DFT results

formula	symmetry	case	theory	remark	result	lab value
In1 N1 Y2	Cmcm	-	r2SCAN	-	ΔHf -1.23 eV/atom	-
C1 Hf4 N4 Nb1	R3m	neutral V_{Hf} center (site 2 of 4), 30-atom simulation cell, with respect to the elemental phases	LDA	doubtful: it includes the strain energy of another functional's geometry	ΔEf 4.78 eV	-
(110)-oriented Al1 Zn1 surface	P4/mmm	d_slab = 11.9 Å	SOGGA	-	workfunction 4.46 eV	-
Hf1 Lu2 N4 Sc1	Cmmm	-	r2SCAN	-	lattice constant a 6.548 angstrom; unit cell dimension b 9.239 angstrom; c-axis length 3.271 angstrom; theoretical density 10.56 g/cm3; mean nearest-neighbour (NN) spacing 2.290 angstrom; average distance d_avg from Sc to the 6 nearest atoms 2.352 angstrom	-
(001)-oriented cadmium diarsenide surface	P2₁/c	d_slab = 12.3 Å	HSE06	-	calculated band gap 0.61 eV	bulk CdAs2 (tetragonal, I4122): band gap 1.0 eV
(100)-oriented Mn1 Rh2 Sb1 surface	I4/mmm	d_slab = 6.1 Å	PBEsol	-	γ_surf 1.69 J/m2	-
Y5SnSe4	I4/m	(100) surface, 13.7 Å film	r2SCAN	-	workfunction 2.78 eV	-
(001)-oriented C3 Hf2 Zr2 surface	P1̄	d_slab = 5.6 Å	MACE-MPA-0 (machine-learned potential)	-	γ_surf 1.82 J/m2	-
Hf6 In5 Sb1	Cmmm	-	LDA	-	D(E) averaged from about 0.4 eV below to about 0.4 eV above EF 0.631 states/eV per atom	-
iron monoboride	Cmcm	-	LDA	-	D(E) averaged from about 0.4 eV below to about 0.4 eV above EF 0.792 states/eV per atom; spin polarisation of the electronic states near the Fermi level -48.19 %; largest on-site spin moment 1.438 μ_B	FeB (Pnma): ordered moment 1.1 μB (for Fe, 4 K, magnetisation)
Au1 Pd4 Pt3	C2/m	neutral V_{Pd} center (next to 3 Au, 4 Pd and 5 Pt), 32-atom supercell	TM	-	D(E) averaged from about 0.4 eV below to about 0.4 eV above EF 1.457 states/eV per atom	-
Be1 S2 Zn1	-	thin film exposing the (010) face, approximately 7 Å thick, {110} in cubic notation	HSEsol	-	calculated band gap 4.04 eV	-
Ba2 Cu1 Zn1	R3m	-	PBEsol	-	D(E) averaged from about 0.2 eV below to about 0.2 eV above EF 0.831 states/eV per atom; average Fermi velocity 3.938 10⁵ m/s; Hill shear modulus 6.40 GPa; Young's modulus (Voigt–Reuss–Hill average) 16.88 GPa; elastic stiffness constant C11 33.35 GPa; elastic stiffness constant C12 16.79 GPa	-
copper(II) metasilicate	Pmma	Ti_{Si} center, Ti doping level: 25%	rVV10	not the ground state; doubtful	calculated largest energy gap near the Fermi level 1.336 eV	undoped CuSiO3 (dehydrated dioptase, R-3): band gap 3.52 eV (powder, 300 K, UV-VIS reflectance)
Ag3 Ba1 O6 Sr2	C2/m	-	r2SCAN	-	average distance d_avg from Sr to the 8 nearest atoms 2.712 angstrom	-
Fe1 Ir1 Pt1 V1	Pmmm	Co_{Fe} center, site fraction 1/8	MACE-MPA-0 (machine-learned potential)	-	ΔE_sub 0.11 eV	-
RaAs2O6	P-31m	(11-20) surface, 9.9 Å film	PET-MAD-S 1.6 (machine-learned potential)	-	γ_surf 0.72 J/m2	-
ZnIn3AsSe4	P1	neutral Se vacancy (site 4 of 4), 36-atom cell, from the pure elements	r2SCAN	-	ΔEf 2.26 eV	-
As1 In4 N2 P1	R3m	S_{N} center (site 2 of 2), site fraction 1/8	r2SCAN	-	lattice constant a 3.936 angstrom; c-axis length 38.66 angstrom; mean dopant-site bond length (CN = 4) 2.610 angstrom; relative variation of the volume per atom 3.648 %	-
Al1 Ca1 Cu2	R3̄m	-	r2SCAN	-	lattice constant a 4.223 angstrom; c-axis length 14.96 angstrom; theoretical density 4.186 g/cm3; mean nearest-neighbour (NN) spacing 2.562 angstrom; minimum distance between any two atoms 2.465 angstrom	-
Cu1 Sc1 Se2	P2/m	Te_{Se} center (next to 2 Cu and 3 Sc), site fraction 1/16	HSE06	-	calculated largest energy gap near the Fermi level 0.996 eV; calculated HOMO-LUMO gap 0.996 eV	-
Ga1 Ru2 Sc4 Sn1	R3̄m	neutral Sc_{Ga} center, 32-atom supercell	r2SCAN	-	D(E) averaged from about 0.4 eV below to about 0.4 eV above EF 0.591 states/eV per atom	-
ordered WGe₀.₈Si₁.₂	I4mm	Mo_{W} center (next to 4 Ge and 6 Si), Mo doping level: 10%	PBEsol	-	D(E) averaged from about 0.4 eV below to about 0.4 eV above EF 0.189 states/eV per atom	-
MnFe3Co	Imm2	(100) surface, 3.6 Å film	HISS	doubtful: it includes the strain energy of another functional's geometry	γ_surf 1.14 J/m2	-
(100)-oriented Ag1 Cl2 Cs1 surface	P4/nmm	d_slab = 9.9 Å	PBEsol	-	EA 2.93 eV	-
C2 Ge1 Ti4 Zn1	P6̄m2	B_{C} center, site fraction 1/8	PBEsol	-	ΔE_sub 1.37 eV	-
In2SnSe	I-42d	(110) surface, 4.5 Å film	WC	-	ionisation energy 4.72 eV	-
Mo1 S3 Se1 V1	Pm	two-dimensional crystal, 2 layers thick	r²SCAN+D3(BJ)	-	D(E) averaged from about 0.2 eV below to about 0.2 eV above EF 0.528 states/eV per atom	-
PdPt3Te8	R-3	-	r2SCAN	-	ΔHf -0.28 eV/atom	-
Mg2Zr2Ti	I4/mmm	-	EAM (force field)	-	volume 21.2 Å³ per atom	-
(100)-oriented Bi1 Cu1 F2 S1 surface	Cmcm	d_slab = 5.8 Å	HSE06	-	calculated band gap 3.41 eV	-
(110)-oriented ordered Sr₀.₈Ca₀.₂O surface	I4/m	d_slab = 11.3 Å	r2SCAN	-	EA 0.83 eV	-